{"compound": "InB2N2Sb", "space_group": "P3m1", "system": "P = 3 GPa", "method": "r2SCAN+D3(BJ)", "lattice constant a [Å]": 2.774, "lattice constant c [Å]": 10.56, "density [g/cm³]": 6.755, "mean distance to the nearest neighbour [Å]": 1.864, "shortest distance from N to its first shell of neighbours [Å]": 1.609, "longest distance from N to its first shell of neighbours [Å]": 1.660}
{"compound": "ordered Si0.5Ge0.25Sn0.25", "space_group": "Pmm2", "method": "DFT-PBEsol", "lattice constant a [Å]": 4.054, "lattice constant b [Å]": 4.078, "lattice constant c [Å]": 5.783, "density [g/cm³]": 4.299, "mean distance to the nearest neighbour [Å]": 2.448, "shortest distance from Sn to its first shell of neighbours [Å]": 2.565}
{"compound": "clinoenstatite (magnesium metasilicate)", "space_group": "P21/c", "system": "(010) plane strained biaxially by -1.6%", "experiment": "MgSiO3 (P21/c): a = 9.619, b = 8.832, c = 5.177 Å (on the paper's own axes); unstrained MgSiO3 (clinoenstatite, P21/c): density 3.19 g/cm³ (theoretical density)", "method": "DFT-r2SCAN", "lattice constant a [Å]": 9.225, "lattice constant b [Å]": 8.922, "lattice constant c [Å]": 5.083, "density [g/cm³]": 3.275, "mean distance to the nearest neighbour [Å]": 1.686, "shortest distance from O to its first shell of neighbours [Å]": 1.585}
{"compound": "Zr2CSn MAX phase", "experiment": "a = 3.358 Å (powder), density 7.16 g/cm³", "method": "DFT-r2SCAN", "lattice constant a [Å]": 3.382, "lattice constant c [Å]": 14.61, "density [g/cm³]": 7.189, "mean distance to the nearest neighbour [Å]": 2.512}
{"compound": "MoIrO5", "space_group": "Amm2", "method": "DFT-PBE", "lattice constant a [Å]": 3.775, "lattice constant b [Å]": 3.936, "lattice constant c [Å]": 12.46, "density [g/cm³]": 6.606, "mean distance to the nearest neighbour [Å]": 1.894, "shortest distance from O to its first shell of neighbours [Å]": 1.783}
{"compound": "Sn2Si3C4Ge", "space_group": "R3m", "method": "rev-vdW-DF2", "lattice constant a [Å]": 3.186, "lattice constant c [Å]": 50.61, "density [g/cm³]": 4.952, "mean distance to the nearest neighbour [Å]": 2.024}
{"compound": "Hf2SrBaO6", "space_group": "P4/mmm", "system": "P = 12 GPa", "method": "DFT (LDA)", "lattice constant a [Å]": 4.022, "lattice constant c [Å]": 8.042, "density [g/cm³]": 8.655, "mean distance to the nearest neighbour [Å]": 2.169}
{"compound": "Sc2YN3", "space_group": "Immm", "system": "uniaxial strain ε = +0.5% along [100]", "method": "DFT-PBEsol", "lattice constant a [Å]": 3.263, "lattice constant b [Å]": 4.621, "lattice constant c [Å]": 9.757, "density [g/cm³]": 4.986, "mean distance to the nearest neighbour [Å]": 2.257, "shortest distance from Sc to its first shell of neighbours [Å]": 2.230}
{"compound": "γ-tellurium dioxide", "system": "(001) plane strained biaxially by +1.5%", "experiment": "TeO2 (P212121): a = 4.343 Å (single crystal, 296 K, single-crystal X-ray diffraction, on the paper's own axes); unstrained TeO2 (paratellurite, P41212): density 5.9 g/cm³ (single crystal, 293 K)", "method": "DFT-PBE", "lattice constant a [Å]": 4.543, "lattice constant b [Å]": 5.188, "lattice constant c [Å]": 8.759, "density [g/cm³]": 5.135, "mean distance to the nearest neighbour [Å]": 1.898, "shortest distance from O to its first shell of neighbours [Å]": 1.881}
{"compound": "FeCuSeTe", "space_group": "Pmm2", "method": "rev-vdW-DF2", "lattice constant a [Å]": 3.883, "lattice constant b [Å]": 3.885, "lattice constant c [Å]": 5.707, "density [g/cm³]": 6.287, "mean distance to the nearest neighbour [Å]": 2.460}
{"compound": "GaInAsBi", "space_group": "P3m1", "system": "+2% biaxial strain in the (11-20) plane", "method": "DFT (LDA)", "lattice constant a [Å]": 4.371, "lattice constant c [Å]": 7.265, "density [g/cm³]": 6.583, "mean distance to the nearest neighbour [Å]": 2.576, "shortest distance from In to its first shell of neighbours [Å]": 2.645, "longest distance from In to its first shell of neighbours [Å]": 2.914}
{"compound": "Ag2HfSrSb4", "space_group": "P4mm", "system": "P = 2 GPa", "method": "DFT-PBE", "lattice constant a [Å]": 4.296, "lattice constant c [Å]": 10.62, "density [g/cm³]": 8.213, "mean distance to the nearest neighbour [Å]": 2.975, "mean distance from the Ag site to its 4 nearest neighbours [Å]": 2.858}
{"compound": "Y6ScGaN8", "space_group": "C2/m", "method": "DFT (LDA)", "lattice constant a [Å]": 21.70, "lattice constant b [Å]": 3.324, "lattice constant c [Å]": 5.823, "density [g/cm³]": 6.043, "mean distance to the nearest neighbour [Å]": 2.320, "β of the conventional cell [°]": 95.94}
{"compound": "MgNaSb", "space_group": "P4/nmm", "system": "(001) plane strained biaxially by -3.6%", "experiment": "unstrained MgNaSb (P4/nmm): a = 4.653 Å", "method": "DFT-PBE", "lattice constant a [Å]": 4.490, "lattice constant c [Å]": 7.855, "density [g/cm³]": 3.546, "mean distance to the nearest neighbour [Å]": 2.999, "shortest distance from Mg to its first shell of neighbours [Å]": 2.885, "longest distance from Mg to its first shell of neighbours [Å]": 3.601}
{"compound": "NiRbSbO4", "space_group": "R-3", "method": "PBE+U", "lattice constant a [Å]": 5.276, "lattice constant c [Å]": 30.84}
{"compound": "germanium disulfide (GeS2)", "system": "2D form", "method": "DFT-PBE", "lattice constant a [Å]": 3.511, "mean distance to the nearest neighbour [Å]": 2.263, "height between the outermost atoms [Å]": 2.857, "shortest distance from S to its first shell of neighbours [Å]": 2.263, "longest distance from S to its first shell of neighbours [Å]": 2.263}
{"compound": "TaTiC2", "space_group": "Pmmn", "system": "uniaxial strain ε = +1.6% along [100]", "method": "DFT-r2SCAN", "lattice constant a [Å]": 3.162, "lattice constant b [Å]": 4.397, "lattice constant c [Å]": 6.187, "density [g/cm³]": 9.762, "mean distance to the nearest neighbour [Å]": 2.195, "shortest distance from Ta to its first shell of neighbours [Å]": 2.198}
{"compound": "VTiHf2O8", "space_group": "Pm", "system": "(010) plane strained biaxially by +1.5%", "method": "DFT-PBEsol", "lattice constant a [Å]": 6.269, "lattice constant b [Å]": 3.796, "lattice constant c [Å]": 9.378, "density [g/cm³]": 4.347, "mean distance to the nearest neighbour [Å]": 1.881, "shortest distance from Hf to its first shell of neighbours [Å]": 1.923}
{"compound": "Sc2BeP2S", "space_group": "P-6m2", "system": "P = 3 GPa", "method": "DFT-r2SCAN", "lattice constant a [Å]": 3.794, "lattice constant c [Å]": 9.857, "density [g/cm³]": 2.607, "mean distance to the nearest neighbour [Å]": 2.285, "shortest distance from Sc to its first shell of neighbours [Å]": 2.533, "longest distance from Sc to its first shell of neighbours [Å]": 2.772}
{"compound": "Al6Co6Er", "space_group": "Immm", "method": "DFT-PBE", "lattice constant a [Å]": 4.973, "lattice constant b [Å]": 8.263, "lattice constant c [Å]": 8.534}
{"compound": "titanium orthosilicate (TiSiO4)", "space_group": "Pmma", "method": "DFT-PBE", "lattice constant a [Å]": 5.482, "lattice constant b [Å]": 5.675, "lattice constant c [Å]": 8.016, "density [g/cm³]": 1.864, "mean distance to the nearest neighbour [Å]": 1.687, "shortest distance from Si to its first shell of neighbours [Å]": 1.631}
{"compound": "GeC3O8", "space_group": "C2", "system": "(001) plane strained biaxially by +1.5%", "method": "DFT-r2SCAN", "lattice constant a [Å]": 6.008, "lattice constant b [Å]": 5.995, "lattice constant c [Å]": 6.016, "density [g/cm³]": 3.627, "mean distance to the nearest neighbour [Å]": 1.403, "shortest distance from C to its first shell of neighbours [Å]": 1.363}
{"compound": "CoMnSrAs2", "space_group": "I-4m2", "system": "(001) plane strained biaxially by -1.6%", "method": "DFT-PBEsol", "lattice constant a [Å]": 3.831, "lattice constant c [Å]": 12.19, "density [g/cm³]": 6.524, "mean distance to the nearest neighbour [Å]": 2.507, "shortest distance from As to its first shell of neighbours [Å]": 2.333, "longest distance from As to its first shell of neighbours [Å]": 2.333}
{"compound": "cesium calcium hydride (CsCaH3)", "space_group": "Pm-3m", "system": "(111) plane strained biaxially by +1%", "experiment": "unstrained CsCaH3 (Pm-3m): a = 4.617 Å (powder diffraction)", "method": "DFT (LDA)", "lattice constant a [Å]": 4.491, "density [g/cm³]": 3.227, "mean distance to the nearest neighbour [Å]": 2.428, "shortest distance from H to its first shell of neighbours [Å]": 2.246, "longest distance from H to its first shell of neighbours [Å]": 2.246, "strain normal to the (111) plane [%]": -0.496}
{"compound": "Ag2Ba3", "space_group": "R-3", "system": "uniaxial strain ε = -2% along [11-20]", "method": "DFT-PBEsol", "lattice constant a [Å]": 10.31, "lattice constant c [Å]": 19.09, "density [g/cm³]": 5.407, "mean distance to the nearest neighbour [Å]": 3.235, "shortest distance from Ba to its first shell of neighbours [Å]": 3.315, "longest distance from Ba to its first shell of neighbours [Å]": 4.054}
{"compound": "ordered Si0.5Ge0.3Sn0.2", "space_group": "R3m", "system": "(0001) plane strained biaxially by -1.5%", "method": "DFT-PBE", "lattice constant a [Å]": 4.029, "lattice constant c [Å]": 50.53, "density [g/cm³]": 4.178, "mean distance to the nearest neighbour [Å]": 2.443, "shortest distance from Sn to its first shell of neighbours [Å]": 2.533, "longest distance from Sn to its first shell of neighbours [Å]": 2.676}
{"compound": "WRuIr2", "space_group": "Pmm2", "system": "+2% uniaxial strain along [001]", "method": "DFT-PBEsol", "lattice constant a [Å]": 2.723, "lattice constant b [Å]": 4.330, "lattice constant c [Å]": 4.858, "density [g/cm³]": 19.40, "mean distance to the nearest neighbour [Å]": 2.682, "shortest distance from Ir to its first shell of neighbours [Å]": 2.666}
{"compound": "lanthanum ferrite (LaFeO3)", "space_group": "R-3c", "system": "P = 4 GPa", "experiment": "LaFeO3 (perovskite, Pnma) at ambient pressure: density 6.631 g/cm³ (from unit-cell volume)", "method": "DFT-PBEsol", "lattice constant a [Å]": 5.396, "lattice constant c [Å]": 13.00, "density [g/cm³]": 7.379, "mean distance to the nearest neighbour [Å]": 2.021, "shortest distance from O to its first shell of neighbours [Å]": 1.913, "longest distance from O to its first shell of neighbours [Å]": 1.913}
{"compound": "GeHf2O6", "space_group": "C222", "method": "DFT-PBEsol", "lattice constant a [Å]": 5.994, "lattice constant b [Å]": 10.05, "lattice constant c [Å]": 6.480, "density [g/cm³]": 4.472, "mean distance to the nearest neighbour [Å]": 1.826}
{"compound": "Ni2IrSi6", "space_group": "I4/mmm", "system": "P = 4.5 GPa", "method": "DFT-PBEsol", "lattice constant a [Å]": 3.845, "lattice constant c [Å]": 16.31, "density [g/cm³]": 6.584, "mean distance to the nearest neighbour [Å]": 2.335, "mean distance from the Ir site to its 8 nearest neighbours [Å]": 2.419}
{"compound": "ordered In0.75Al0.25As", "space_group": "Cm", "system": "uniaxial strain ε = +2% along [100]", "method": "DFT-PBE", "lattice constant a [Å]": 14.49, "lattice constant b [Å]": 4.275, "lattice constant c [Å]": 7.385, "density [g/cm³]": 4.955, "mean distance to the nearest neighbour [Å]": 2.587, "shortest distance from In to its first shell of neighbours [Å]": 2.646}
{"compound": "Pt3TeSe5", "space_group": "P3m1", "method": "PBE+D3(BJ)", "lattice constant a [Å]": 3.824, "lattice constant c [Å]": 14.49, "density [g/cm³]": 10.02, "mean distance to the nearest neighbour [Å]": 2.555}